DFT results

Within r2SCAN+rVV10, Fe3Cl8 (P-3m1, #164) is found to have a volume of 22 Å3/atom.

Experimentally, TbPO4 (I41/amd) has a formation enthalpy of -1969 kJ/mol (powder, 298.15 K, oxide-melt solution calorimetry). Within PBE, TbPO4 (I41/amd) is found to have a heat of formation of -3.0 eV/atom.